* rock-salt MgSe in Fm-3m: HSE06@PBE calculated VBM–CBM gap 2.7 eV; vs lab value: MgSe (zinc blende, F-43m): band gap 4.05 eV (300 K)
* Li6PBi in P-6m2, No. 187, -0.75% biaxial strain in the (0001) plane: PET-OMAD-S (machine-learned potential) (remark: without LO-TO splitting) highest Γ-point phonon frequency 477 cm^-1
* B2 NiGa in Pm-3m, -1% biaxial strain in the (110) plane: DFT-PBEsol D(E) averaged from about 0.2 eV below to about 0.2 eV above E_F 0.419 states/eV per atom, Fermi velocity averaged over the Fermi surface 7.389 10⁵ m/s, strain energy 2.342 meV atom⁻¹, average of the two in-plane principal stresses (tension taken as positive) -3.037 GPa
* cubic cobalt hexafluorozirconate in Fm-3m, No. 225: PET-OMat-S (machine-learned potential) average volume per atom 17 Å³/atom; vs lab value: volume 15.93 Å³/atom (diffraction)
* VPtSi in F-43m, on the lattice of TaPtSi: DFT (r2SCAN) D(E) averaged from about 0.2 eV below to about 0.2 eV above E_F 0.687 states/eV per atom, Fermi velocity averaged over the Fermi surface 1.757 10⁵ m/s, spin polarization around the Fermi energy 99.98 %, largest local magnetic moment (spin contribution) 1.160 Bohr magnetons
* SiC (silicon carbide) in Pm, No. 6: BLYP (remark: doubtful: it includes the strain energy of another functional's geometry) E_form 0.8 eV atom⁻¹; vs lab value: SiC (3C, F-43m): formation enthalpy -62.7 kJ/mol (298 K)
* delta-tungsten mononitride in P-6m2, No. 187, +3.6% uniaxial strain along [1-100]: PET-MAD-S 1.6 (machine-learned potential) (remark: without LO-TO splitting) highest Γ-point phonon frequency 446 cm^-1
* VAsCl in Amm2, -2.4% uniaxial strain along [001]: PBE+D3(BJ) D(E) averaged from about 0.4 eV below to about 0.4 eV above E_F 0.664 states/eV per atom, largest local magnetic moment (spin contribution) 1.323 Bohr magnetons, strain energy 2.640 meV atom⁻¹, σ (uniaxial, tension positive) -1.801 GPa
* Hf2Ti2S4TeSe3, 2D slab, +1.5% uniaxial strain along a shortest lattice vector, other dimensions held: DFT (r2SCAN) (remark: doubtful) E_vac − E_VBM 5.7 eV
* KAlMo2O8 in P-3m1, -1.2% biaxial strain in the (0001) plane: DFT (LDA) (remark: doubtful) electron effective mass m* 3.32 mₑ
* LiRhO2 in Fd-3m: DFT-PBE density ρ 5.994 g/cm³, mean NN distance 2.110 angstrom, unit-cell edge length a 8.567 angstrom, average distance from the Rh site to its 6 nearest neighbors 2.077 angstrom
* Fe4Co3Mn in Im-3m, No. 229: PET-OMat-S (machine-learned potential) E_form 0.0 eV atom⁻¹
* rock-salt silver bromide, +1% biaxial strain in the (111) plane, other dimensions held: PET-MAD-S 1.6+D3(BJ) (machine-learned potential) lowest optical phonon frequency at Γ (imaginary shown as negative) 78.51 cm^-1
* KBaTi2O6 in P4/mmm, No. 123, +0.8% biaxial strain in the (001) plane: SevenNet-0 (machine-learned potential) average volume per atom 13 Å³/atom
* BaZrSb6 in C2/m, No. 12, +2.4% biaxial strain in the (001) plane, other dimensions held: DFT-PBE (remark: doubtful) D(E) averaged from about 0.2 eV below to about 0.2 eV above E_F 0.269 states/eV per atom
* TiTa2Si6 in C222, No. 21, +0.8% uniaxial strain along [100]: PET-MAD-S 1.6 (machine-learned potential) average volume per atom 14 Å³/atom
* Ga4Al4N7As in Pm, at 1.5 GPa: DFT-PBE D(E) averaged from about 0.4 eV below to about 0.4 eV above E_F 0.054 states/eV per atom
* KLaTi2O6 in Amm2, No. 38: DFT-PBEsol E_form -3.1 eV atom⁻¹
* WMoS2Te2, sheet, +1% biaxial strain in its plane: vdW-DF-cx electron effective mass m* 0.44 mₑ
* SiAsCl in Ima2: PBE+D3(BJ) E_form -0.1 eV atom⁻¹
* Ba2TiTaO6 in P4/mmm, No. 123, +2% biaxial strain in the (001) plane: MS2 D(E) averaged from about 0.2 eV below to about 0.2 eV above E_F 0.241 states/eV per atom
* NbSiC2 in P3m1, No. 156, -1.2% biaxial strain in the (11-20) plane: DFT-PBE average volume per atom 12 Å³/atom
* Hg5Se2Te3 in Cm, No. 8: PET-OMAD-S (machine-learned potential) VRH shear modulus G 12.57 GPa, Hill Young's modulus E_H 34.38 GPa
* Ca2TiPbO6 in P4/mmm: DFT-PBE average volume per atom 14 Å³/atom
* CdMnCl4, 2D slab: PW91 largest local magnetic moment (spin contribution) 4.656 Bohr magnetons
* Mg2TiGeO6 in R3, No. 146, -3% biaxial strain in the (0001) plane: DFT-PBE (remark: doubtful: the differences between the cells may be largely numerical noise or rounding) reciprocal of the direction-averaged inverse hole effective mass 1.296 mₑ
* Nb2O5 in Pmmn: PBE+D2 calculated minimum vertical band gap 3.006 eV; vs lab value: Nb2O5 (orthorhombic, Pbam): band gap 3.5 eV
* MoGaAs in I4mm, No. 107: PET-OMAD-S (machine-learned potential) VRH shear modulus G 124.0 GPa, Hill Young's modulus E_H 294.4 GPa, stiffness matrix element C11 302.6 GPa, stiffness matrix element C12 113.4 GPa, stiffness matrix element C13 70.14 GPa, stiffness matrix element C33 303.3 GPa
* NaLaHf2Se6 in Amm2, No. 38: DFT-PBE reciprocal of the direction-averaged inverse hole effective mass 0.620 mₑ
* ScInN2 in P4/mmm: DFT (LDA) (remark: doubtful) reciprocal of the direction-averaged inverse hole effective mass 0.544 mₑ
* Ta3Mo3C4 in P3m1, No. 156: PET-OMat-S (machine-learned potential) stiffness matrix element C11 444.3 GPa, stiffness matrix element C12 158.2 GPa, stiffness matrix element C13 171.3 GPa, stiffness matrix element C33 441.2 GPa, stiffness matrix element C44 -46.80 GPa
* Ag3CdNiSe4 in P-43m, -0.5% uniaxial strain along [001]: DFT-PBE total magnetic moment per atom 0.1 μB/atom